Q: What does rVV10 give for carbon diselenide (CSe2) (Cmce, No. 64) (at 3 GPa) (remark: without LO-TO splitting)?
A: The highest-frequency Γ mode without LO–TO splitting is 1229 cm^-1.

Q: What does r²SCAN give for NaInSe2 (P-3m1, No. 164) (-3% biaxial strain in the (0001) plane, other dimensions held) (remark: without LO-TO splitting)?
A: The highest-frequency Γ mode without LO–TO splitting is 228 cm^-1.

Task: estimate the PBEsol result for hexagonal close-packed aluminum (-1.6% uniaxial strain along [0001]) (remark: without LO-TO splitting).
Answer: highest-frequency Γ mode without LO–TO splitting 337 cm^-1

Q: What does r²SCAN give for Ta3Nb5Au2 (Amm2, No. 38) (at 4 GPa) (remark: without LO-TO splitting)?
A: The highest-frequency Γ mode without LO–TO splitting is 229 cm^-1.

Q: What does GFN1-xTB (tight binding) give for In3GaPAs3 (R3m, No. 160) (remark: without LO-TO splitting)?
A: The highest-frequency Γ mode without LO–TO splitting is 321 cm^-1.

Q: What does BEEF-vdW give for ZrRhAg2 (I4/mmm, No. 139) (remark: without LO-TO splitting)?
A: The highest-frequency Γ mode without LO–TO splitting is 190 cm^-1.

Task: estimate the CHGNet 0.3.0 (machine-learned potential) result for Sn2ZnN (P63/mmc) (remark: without LO-TO splitting).
Answer: highest-frequency Γ mode without LO–TO splitting 215 cm^-1

Q: What does r²SCAN give for Ga4AlBSb6 (P3m1, No. 156) (remark: without LO-TO splitting)?
A: The highest-frequency Γ mode without LO–TO splitting is 548 cm^-1.

Q: What does r²SCAN give for TaNO (C2/m) (-3% uniaxial strain along [001]) (remark: without LO-TO splitting)?
A: The highest-frequency Γ mode without LO–TO splitting is 972 cm^-1.
In the lab, unstrained TaNO (P21/c) shows a highest zone-centre phonon of 835 cm⁻¹ (powder, Raman at ambient conditions).

Q: What does PBEsol give for Mo3Rh2Co (P-6m2, No. 187) (at 8 GPa) (remark: without LO-TO splitting)?
A: The highest-frequency Γ mode without LO–TO splitting is 260 cm^-1.

Q: What does r²SCAN give for PbCdSn2Te4 (P2/m) (remark: without LO-TO splitting)?
A: The highest-frequency Γ mode without LO–TO splitting is 116 cm^-1.

Q: What does PET-OMAD-S (machine-learned potential) give for BePb3S4 (I-42m, No. 121) (remark: without LO-TO splitting)?
A: The highest-frequency Γ mode without LO–TO splitting is 420 cm^-1.